With PET-OMat-S (machine-learned potential), we obtain for IrMnTi₂ (No. 123) (remark: without LO-TO splitting) a maximum zone-center phonon frequency (no LO-TO splitting) of 379 cm-1.

Measurements on unstrained Si3N4 (P63/m) find a highest zone-centre phonon of 1047 cm⁻¹ (Raman). With WC, we obtain for beta-silicon nitride ([0001] axis strained uniaxially by +2.25%) (remark: without LO-TO splitting) a maximum zone-center phonon frequency (no LO-TO splitting) of 1021 cm-1.

With DFT (PBEsol), we obtain for NbTiBa₂O₆ (No. 123) (pressurized to 10 GPa) (remark: without LO-TO splitting) a maximum zone-center phonon frequency (no LO-TO splitting) of 668 cm-1.

Calculations on Sc₂CdO₄ (No. 227) with DFT (PBE) (remark: without LO-TO splitting) yield a maximum zone-center phonon frequency (no LO-TO splitting) of 607 cm-1.

With DFT (PBE), we obtain for Ag₃ClBr₂ (No. 164) (remark: without LO-TO splitting) a maximum zone-center phonon frequency (no LO-TO splitting) of 153 cm-1.

With SevenNet-l3i5+D3(BJ) (machine-learned potential), we obtain for WMoS2Se2 (P3m1) (+1.2% biaxial strain in the (0001) plane) (remark: without LO-TO splitting) a maximum zone-center phonon frequency (no LO-TO splitting) of 417 cm-1.

Experimentally, unstrained CaF2 (fluorite, Fm-3m) has a highest zone-centre phonon of 320 cm⁻¹ (Raman spectroscopy). Calculations on CaF2 (Fm-3m) (+1.5% uniaxial strain along [110], other dimensions held) with r2SCAN meta-GGA (remark: without LO-TO splitting) yield a maximum zone-center phonon frequency (no LO-TO splitting) of 324 cm-1.

With PET-MAD-S 1.6 (machine-learned potential), we obtain for a two-dimensional crystal of ReWO₆ (remark: without LO-TO splitting) a maximum zone-center phonon frequency (no LO-TO splitting) of 1045 cm-1.

With PET-OMat-S (machine-learned potential), we obtain for NiPd₃Co₄ (No. 38) (remark: without LO-TO splitting) a maximum zone-center phonon frequency (no LO-TO splitting) of 252 cm-1.

With MACE-MPA-0 (machine-learned potential), we obtain for ordered In₀.₅Ga₀.₅P₀.₅As₀.₅ (No. 156) (biaxially strained by -2.4% in the (0001) plane) (remark: without LO-TO splitting) a maximum zone-center phonon frequency (no LO-TO splitting) of 305 cm-1.

With PBE+D3(BJ), we obtain for 1T-niobium diselenide (biaxially strained by -1% in the (0001) plane) (remark: without LO-TO splitting) a maximum zone-center phonon frequency (no LO-TO splitting) of 314 cm-1.

In experiments on unstrained BaS (Fm-3m), the highest zone-centre phonon is 150 cm⁻¹ (infrared reflection TO mode). With PET-OMat-S (machine-learned potential), we obtain for BaS (P63/mmc) (+2.4% uniaxial strain along [1-100]) (remark: without LO-TO splitting) a maximum zone-center phonon frequency (no LO-TO splitting) of 221 cm-1.

Calculations on ordered Al₀.₇₅In₀.₂₅N (No. 215) (pressurized to 4.5 GPa) with PET-MAD-S 1.6 (machine-learned potential) (remark: without LO-TO splitting) yield a maximum zone-center phonon frequency (no LO-TO splitting) of 722 cm-1.

Calculations on CoCu (Pmmn) with EAM (force field) (remark: without LO-TO splitting) yield a maximum zone-center phonon frequency (no LO-TO splitting) of 301 cm-1.

Calculations on ordered Ba₀.₅Sr₀.₅Zr₀.₅Ti₀.₅O₃ (No. 82) with SevenNet-l3i5 (machine-learned potential) (remark: without LO-TO splitting) yield a maximum zone-center phonon frequency (no LO-TO splitting) of 777 cm-1.

Calculations on Cd2Hg2S3Se (Cm) with Stillinger-Weber (force field) (remark: without LO-TO splitting) yield a maximum zone-center phonon frequency (no LO-TO splitting) of 364 cm-1.

With SevenNet-l3i5 (machine-learned potential), we obtain for Nb₂HfBa₃O₉ (No. 123) (remark: without LO-TO splitting) a maximum zone-center phonon frequency (no LO-TO splitting) of 622 cm-1.

Calculations on ordered Ba₀.₅Ca₀.₅MnO₃ (No. 123) with CHGNet 0.3.0 (machine-learned potential) (remark: not the ground state; without LO-TO splitting) yield a maximum zone-center phonon frequency (no LO-TO splitting) of 396 cm-1.

With DFT (PBE), we obtain for PbSnBa₂O₆ (No. 225) (biaxially strained by +1% in the (001) plane) (remark: without LO-TO splitting) a maximum zone-center phonon frequency (no LO-TO splitting) of 648 cm-1.

With DFT (PBEsol), we obtain for AlScY₂O₆ (No. 123) (remark: without LO-TO splitting) a maximum zone-center phonon frequency (no LO-TO splitting) of 844 cm-1.

As measured, unstrained NbS2 (3-layer polytype, R3m) has a highest zone-centre phonon of 450 cm⁻¹ (Raman spectroscopy). With GFN1-xTB (tight binding), we obtain for niobium disulfide (No. 164) (biaxially strained by +2% in the (0001) plane) (remark: without LO-TO splitting) a maximum zone-center phonon frequency (no LO-TO splitting) of 340 cm-1.

Calculations on RhIrO4 (Cmmm) with DFT (PBEsol) (remark: without LO-TO splitting) yield a maximum zone-center phonon frequency (no LO-TO splitting) of 751 cm-1.

With PET-OMat-S (machine-learned potential), we obtain for ordered Ge₀.₅Si₀.₅SSe (No. 5) (remark: doubtful: it relaxed to a cell whose proportions differ from the given one's by over 8%; without LO-TO splitting) a maximum zone-center phonon frequency (no LO-TO splitting) of 497 cm-1.

Calculations on Bi2SbSe3 (P3m1) with DFT-LDA (remark: without LO-TO splitting) yield a maximum zone-center phonon frequency (no LO-TO splitting) of 187 cm-1.

Experimentally, unstrained MgSiN2 (wurtzite-derived orthorhombic, Pna21) has a highest zone-centre phonon of 1026 cm⁻¹ (powder, Raman). With DFT (PBEsol), we obtain for orthorhombic magnesium silicon nitride (No. 33) (biaxially strained by +1% in the (010) plane) (remark: without LO-TO splitting) a maximum zone-center phonon frequency (no LO-TO splitting) of 934 cm-1.

Calculations on YScBN3 (I4mm) with PET-OMAD-S (machine-learned potential) (remark: without LO-TO splitting) yield a maximum zone-center phonon frequency (no LO-TO splitting) of 1067 cm-1.

With EAM (force field), we obtain for NiCo₂Fe₂ (No. 107) (remark: without LO-TO splitting) a maximum zone-center phonon frequency (no LO-TO splitting) of 284 cm-1.

With r2SCAN meta-GGA, we obtain for Cr3Si-type V₃As (remark: without LO-TO splitting) a maximum zone-center phonon frequency (no LO-TO splitting) of 324 cm-1.

Experimentally, unstrained BaZrO3 (cubic perovskite, Pm-3m) has a highest zone-centre phonon of 520 cm⁻¹ (ceramic, IR spectroscopy). Calculations on cubic barium zirconate (No. 221) (biaxially strained by -3% in the (001) plane) with DFT (PBE) (remark: without LO-TO splitting) yield a maximum zone-center phonon frequency (no LO-TO splitting) of 567 cm-1.

With PET-MAD-S 1.6 (machine-learned potential), we obtain for ordered Zr₀.₅Ti₀.₅N (No. 187) (biaxially strained by -1.5% in the (0001) plane) (remark: without LO-TO splitting) a maximum zone-center phonon frequency (no LO-TO splitting) of 693 cm-1.

Calculations on delta′-niobium nitride (No. 194) (biaxially strained by +3% in the (0001) plane) with r2SCAN meta-GGA (remark: without LO-TO splitting) yield a maximum zone-center phonon frequency (no LO-TO splitting) of 636 cm-1.

Calculations on CdPt₂Ca (No. 225) with r2SCAN meta-GGA (remark: without LO-TO splitting) yield a maximum zone-center phonon frequency (no LO-TO splitting) of 232 cm-1.